Computed values

Formula, Symmetry, Case, Method, Remark, Result, measured
ScGaAl2N4, Cm, -, r2SCAN, -, effective mass of electrons 0.30 m0, -
Ta2TiCo9, "P-3m1, #164", (0001) in-plane biaxial strain of +3%, r2SCAN+SOC, -, density of states N(E) averaged over approximately E_F ± 0.4 eV 0.986 states/eV per atom; E_strain 33.28 meV atom⁻¹; avg. in-plane stress (+ = tension) 14.71 GPa, -
silicon carbide, "P4_2/mnm, #136", -, r2SCAN, -, volume per atom 10.7 Å3/atom, SiC (R3m): volume 10.36 Å³/atom (diffraction)
BaPdSn3, "Fmm2, #42", -, HSE06, -, calculated band gap E_g 0.00 eV, -
scandium disilicide, "P2_1/m, #11", lattice fixed to that of TiSi2, PET-OMat-S (machine-learned potential), without LO-TO splitting, highest Γ-point phonon frequency 490 cm^-1, -
Rb2ZrBr6, "I4/m, #87", -, LDA, -, average electronic part of the relative permittivity 3.691; static refractive index n(0) averaged over directions 1.921; signed birefringence (n_ε − n_ω) -0.005, -
In2Ga6Se7S, "P3m1, #156", (0001) in-plane biaxial strain of +1%, rVV10, without LO-TO splitting, highest Γ-point phonon frequency 285 cm^-1, -
Mg5TiSn2, "C222, #21", -, HSE06, -, magnetization M 0.20 Bohr magnetons per atom, -